| crystal | space group | case | method | average volume per atom [A^3/atom] | measured |
|---|---|---|---|---|---|
| Bi3Se4 | R-3m | +0.8% uniaxial strain along [11-20] | PBE+D3(BJ) | 28.3 | unstrained Bi3Se4 (R-3m): volume 29.67 Å³/atom (diffraction) |
| trigonal GaAlN2 | P3m1 | uniaxially strained by +2% along [1-100] | PBE | 11.3 | - |
| M'-DyTaO4 | - | biaxial ε∥ = +2%, (010) plane | PET-OMat-S (machine-learned potential) | 12.8 | unstrained DyTaO4 (P2/c): volume 12.36 Å³/atom (diffraction) |
| monoclinic Sn3SiGe2O12 | P2 | - | PBE | 17.0 | - |